Formula; Space group; System; Theory; Remark; Result; observed
Cu2NI; I-4m2; 8 GPa; LDA; -; "density of states within about 0.2 eV of the Fermi level 0.630 states/eV per atom; mean Fermi velocity 3.682 10⁵ m/s"; -
LaScPb; I4/mmm; -; GGA-PBEsol; -; "density of states within about 0.2 eV of the Fermi level 1.550 states/eV per atom; shear modulus (Hill average) 22.04 GPa; Young's modulus (Hill average) 58.64 GPa; elastic constant C11 82.54 GPa; elastic constant C12 48.80 GPa; elastic constant C13 35.12 GPa"; -
cubic SrRuO3; -; -; WC; -; "density of states within about 0.2 eV of the Fermi level 0.561 states/eV per atom; spin polarisation near the Fermi level 6.54 %; largest spin moment on one atom 0.980 μB"; SrRuO3 (Pnma): ordered moment 1.4 μB (for Ru, neutron powder diffraction)
CoNiC2; P4/mmm; constrained to the CoNiB2 lattice; GGA-PBE; -; "density of states within about 0.2 eV of the Fermi level 0.600 states/eV per atom; mean Fermi velocity 4.600 10⁵ m/s; spin polarisation near the Fermi level -11.80 %; largest spin moment on one atom 0.719 μB"; -
CuGaO2; P4mm; -; LDA (VWN); -; "density of states within about 0.2 eV of the Fermi level 0.343 states/eV per atom; mean Fermi velocity 5.354 10⁵ m/s"; -
Ti4Cr2CN; P-3m1; -; optB88-vdW; -; "density of states within about 0.2 eV of the Fermi level 0.631 states/eV per atom; spin polarisation near the Fermi level 2.25 %; largest spin moment on one atom 2.259 μB"; -
FeSe; Fm-3m; -; LDA; not the ground state; "density of states within about 0.2 eV of the Fermi level 1.856 states/eV per atom; mean Fermi velocity 2.489 10⁵ m/s; spin polarisation near the Fermi level -74.11 %; largest spin moment on one atom 2.788 μB"; -
W4MoN5; P-6m2; biaxially strained by +1% in the (0001) plane; LAK; -; "density of states within about 0.2 eV of the Fermi level 0.549 states/eV per atom; energy relative to the unstrained cell 3.922 meV/atom; mean in-plane stress, positive in tension 6.519 GPa"; -
Hf2SSe2Te; P3m1; 1.5 GPa; r²SCAN+rVV10; -; density of states within about 0.2 eV of the Fermi level 0.174 states/eV per atom; -
KCu4As2; R-3m; +3% biaxial strain in the (0001) plane; PW91; -; "density of states within about 0.2 eV of the Fermi level 0.341 states/eV per atom; energy relative to the unstrained cell 17.71 meV/atom; mean in-plane stress, positive in tension 4.800 GPa"; -
SnPt2Te6; P-3m1; -; LDA; -; density of states within about 0.2 eV of the Fermi level 0.456 states/eV per atom; -
CdO; Fm-3m; -; AM05; -; density of states within about 0.2 eV of the Fermi level 0.042 states/eV per atom; -
Fe3Co2Mn; P-3m1; biaxially strained by +1% in the (0001) plane; revPBE; -; "density of states within about 0.2 eV of the Fermi level 0.858 states/eV per atom; spin polarisation near the Fermi level 37.97 %; largest spin moment on one atom 2.608 μB"; -
Pb2Rh; I4/mcm; -; revTPSS; -; density of states within about 0.2 eV of the Fermi level 0.495 states/eV per atom; -
Hf2ZrSe6; P-3m1; -; GGA-PBE; doubtful; density of states within about 0.2 eV of the Fermi level 0.294 states/eV per atom; -
FeVSe2Te2; -; atomically thin sheet; GGA-PBE; doubtful; density of states within about 0.2 eV of the Fermi level 0.334 states/eV per atom; -
ZrTi4N5; Immm; 1.5 GPa; GGA-PBEsol; -; density of states within about 0.2 eV of the Fermi level 0.390 states/eV per atom; -
L10 AuCu; P4/mmm; -; r²SCAN+D4; -; "density of states within about 0.2 eV of the Fermi level 0.296 states/eV per atom; mean Fermi velocity 11.92 10⁵ m/s"; -
C15 NbCr2; -; biaxially strained by -2% in the (111) plane; GGA-PBEsol; -; "density of states within about 0.2 eV of the Fermi level 1.039 states/eV per atom; energy relative to the unstrained cell 11.76 meV/atom; mean in-plane stress, positive in tension -7.223 GPa"; -
TaNbO2S2; Cm; (100) biaxial strain, ε_∥ = +2.4%, ε_⊥ = 0; PBE+D3(BJ); -; "density of states within about 0.2 eV of the Fermi level 0.425 states/eV per atom; energy relative to the unstrained cell 20.16 meV/atom; mean in-plane stress, positive in tension 8.287 GPa"; -
B1 InN; -; biaxially strained by +0.8% in the (001) plane; RPBE; doubtful; density of states within about 0.2 eV of the Fermi level 0.029 states/eV per atom; -
NiVN2Br2; P-6m2; constrained to the FeVN2Br2 lattice; GGA-PBEsol; -; "density of states within about 0.2 eV of the Fermi level 0.868 states/eV per atom; spin polarisation near the Fermi level -22.07 %; largest spin moment on one atom 1.215 μB"; -
hexagonal close-packed Ir; -; biaxially strained by -2% in the (0001) plane; GGA-PBEsol; -; "density of states within about 0.2 eV of the Fermi level 1.085 states/eV per atom; energy relative to the unstrained cell 25.63 meV/atom; mean in-plane stress, positive in tension -15.02 GPa"; -
AgInCuSn; Pm; -; LDA; -; density of states within about 0.2 eV of the Fermi level 0.348 states/eV per atom; -
TiPt2NiSi4; Pm; +2.25% axial strain along [010] at fixed cross-section; GGA-PBE; -; "density of states within about 0.2 eV of the Fermi level 0.575 states/eV per atom; energy relative to the unstrained cell 4.237 meV/atom; uniaxial stress, positive in tension 3.953 GPa"; -
TiPS3; R-3; biaxially strained by -2% in the (0001) plane; PBE+D3(BJ); -; "density of states within about 0.2 eV of the Fermi level 0.471 states/eV per atom; spin polarisation near the Fermi level 6.89 %; largest spin moment on one atom 0.489 μB; energy relative to the unstrained cell 7.255 meV/atom; mean in-plane stress, positive in tension -3.128 GPa"; -
PbLaFe2O6; R32; -; revTPSS; -; "density of states within about 0.2 eV of the Fermi level 0.353 states/eV per atom; spin polarisation near the Fermi level -49.23 %; largest spin moment on one atom 2.797 μB"; -
SiSn; Pm-3m; -; LDA; -; "density of states within about 0.2 eV of the Fermi level 0.564 states/eV per atom; mean Fermi velocity 13.36 10⁵ m/s"; -
SbNbS4; P-6m2; -; PBE+D3(BJ); -; density of states within about 0.2 eV of the Fermi level 0.644 states/eV per atom; -
Hf2CN; P4/mmm; biaxially strained by +3% in the (100) plane; r²SCAN; -; "density of states within about 0.2 eV of the Fermi level 0.223 states/eV per atom; mean Fermi velocity 9.104 10⁵ m/s"; -
PdNi; R-3m; +2% biaxial strain in the (0001) plane; r²SCAN; -; "density of states within about 0.2 eV of the Fermi level 0.590 states/eV per atom; mean Fermi velocity 4.894 10⁵ m/s; spin polarisation near the Fermi level -53.87 %; largest spin moment on one atom 0.988 μB"; -
Be5Pd; F-43m; -; r²SCAN+rVV10; -; density of states within about 0.2 eV of the Fermi level 0.141 states/eV per atom; -